First-principles data

VIn2AlO6 (R3, rhombohedral), neutral indium vacancy (site 2 of 2), 40-site supercell by HISS -> calculated maximum gap around the Fermi energy 3.550 eV, calculated energy separation between the highest filled and lowest empty states 3.550 eV, M_tot per cell 5 μB, maximum spin magnetic moment on a single atom 1.677 μB
MgZnSSe (Pm, monoclinic) by HSE06 -> calculated maximum gap around the Fermi energy 3.055 eV, calculated energy separation between the highest filled and lowest empty states 3.055 eV
Zr3GeO8 (I-42m, tetragonal), platinum replacing germanium, sublattice concentration 1/4 by HSE06 -> calculated maximum gap around the Fermi energy 3.531 eV, calculated energy separation between the highest filled and lowest empty states 3.531 eV
PbHfO3 (R3c, rhombohedral), aluminum replacing lead, sublattice concentration 1/6 by RS-DDH -> calculated maximum gap around the Fermi energy 2.284 eV, calculated energy separation between the highest filled and lowest empty states 1.408 eV, M_tot per cell 1 μB, maximum spin magnetic moment on a single atom 0.245 μB [measured: undoped PbHfO3 (perovskite, Pbam): band gap 3.4 eV (optical measurement)]
SnGe8Si3 (C2, monoclinic), lead replacing germanium (site 4 of 5), sublattice concentration 1/24 by r²SCAN+rVV10 -> calculated maximum gap around the Fermi energy 0.348 eV, calculated energy separation between the highest filled and lowest empty states 0.348 eV
Cu2ZnO4 (I41/amd) by AK13 (remark: not the ground state) -> calculated maximum gap around the Fermi energy 0.299 eV, calculated energy separation between the highest filled and lowest empty states 0.299 eV
GeS2 (P42/nmc, tetragonal), bismuth replacing germanium, sublattice concentration 1/8 by TASK (remark: doubtful: the moment doesn't fit the electron count, so bands are partly filled on this k-mesh) -> calculated maximum gap around the Fermi energy 1.521 eV, calculated energy separation between the highest filled and lowest empty states 0.000 eV [measured: undoped GeS2 (amorphous): optical gap 3.07 eV]
InGa3PAs3 (P1), Se substituting for As (next to 2 Ga and 2 In), 1 in 12 by PBEsol -> calculated maximum gap around the Fermi energy 0.234 eV, calculated energy separation between the highest filled and lowest empty states 0.000 eV
HCrO2 (Cc, monoclinic), neutral native hydrogen interstitial, 32-site supercell by vdW-DF-C09 -> calculated maximum gap around the Fermi energy 1.294 eV, calculated energy separation between the highest filled and lowest empty states 0.000 eV [measured: HCrO2 (phase not stated): optical gap 3.0 eV (n-type inner layer of passive film on Cr, pH 8.5 buffer, photocurrent spectroscopy)]
Ga3PAsSb (P-4m2, tetragonal), tin replacing arsenic, sublattice concentration 1/4 by HSE06 -> calculated maximum gap around the Fermi energy 0.442 eV, calculated energy separation between the highest filled and lowest empty states 0.000 eV
Rb2Zn3O4 (C2/c, monoclinic), neutral zinc vacancy (site 2 of 2), 36-site supercell by mBEEF -> calculated maximum gap around the Fermi energy 2.131 eV, calculated energy separation between the highest filled and lowest empty states 0.000 eV
chalcopyrite ZnSnP2, magnesium replacing tin, sublattice concentration 1/10 by HSE06 -> calculated maximum gap around the Fermi energy 1.637 eV, calculated energy separation between the highest filled and lowest empty states 0.000 eV [measured: undoped ZnSnP2 (I-42d): band gap 1.45 eV (298 K)]
CaPb4S5 (I4/m, tetragonal), neutral calcium-on-lead antisite defect, 40-site supercell by DD-RSH-CAM -> calculated maximum gap around the Fermi energy 1.728 eV, calculated energy separation between the highest filled and lowest empty states 1.728 eV
Ba2AgCuTe2F2 (P-4m2, tetragonal) by r²SCAN+SOC -> calculated maximum gap around the Fermi energy 1.599 eV, calculated energy separation between the highest filled and lowest empty states 1.599 eV
Mg2Zn4Se3Te3 (Cm) by HSE06 -> calculated maximum gap around the Fermi energy 2.172 eV, calculated energy separation between the highest filled and lowest empty states 2.172 eV
GaAl4P4As (I-4, tetragonal), tellurium replacing phosphorus, sublattice concentration 1/16 by TASK -> calculated maximum gap around the Fermi energy 2.283 eV, calculated energy separation between the highest filled and lowest empty states 0.000 eV
bronze-phase TiO2, arsenic replacing oxygen (site 2 of 4), sublattice concentration 1/24 by PBEsol (remark: doubtful: the cell isn't fully relaxed) -> calculated maximum gap around the Fermi energy 1.673 eV, calculated energy separation between the highest filled and lowest empty states 0.131 eV [measured: TiO2 (TiO2 (B), C2/m): band gap 3.0 eV (n-type)]
KAlSiO4 (I-4, tetragonal), germanium replacing aluminum, sublattice concentration 1/4 by HSE06 -> calculated maximum gap around the Fermi energy 4.017 eV, calculated energy separation between the highest filled and lowest empty states 1.305 eV, M_tot per cell 1 μB, maximum spin magnetic moment on a single atom 0.296 μB
MgAl2O4 (Cmcm, orthorhombic), sulfur replacing oxygen (next to 4 Al), dopant: S, 6.25% by r²SCAN+rVV10 -> calculated maximum gap around the Fermi energy 4.826 eV, calculated energy separation between the highest filled and lowest empty states 4.826 eV
Mg4Al2Ta2SeN7 (P1, triclinic), long dopant–dopant distance by HISS -> calculated maximum gap around the Fermi energy 3.029 eV, calculated energy separation between the highest filled and lowest empty states 1.386 eV
ilmenite-type ZnTiO3 (R-3), V substituting for Zn, 1 in 14 by DD-r²SCANH -> calculated maximum gap around the Fermi energy 2.960 eV, calculated energy separation between the highest filled and lowest empty states 2.070 eV, M_tot per cell 3 μB, maximum spin magnetic moment on a single atom 2.264 μB [measured: undoped ZnTiO3 (R-3): band gap 3.1 eV]
zinc-blende InSb (F-43m, cubic) by r²SCAN0 (remark: doubtful: differences from other cells or methods may come from unequal k-meshes, smearings or other settings) -> calculated maximum gap around the Fermi energy 1.550 eV, calculated energy separation between the highest filled and lowest empty states 1.550 eV [measured: band gap 0.16 eV]
In6P5As (Pm, monoclinic) by HISS -> calculated maximum gap around the Fermi energy 1.521 eV, calculated energy separation between the highest filled and lowest empty states 1.521 eV
Al2AsSb (I-42d) by r2SCAN -> calculated maximum gap around the Fermi energy 1.577 eV, calculated energy separation between the highest filled and lowest empty states 1.577 eV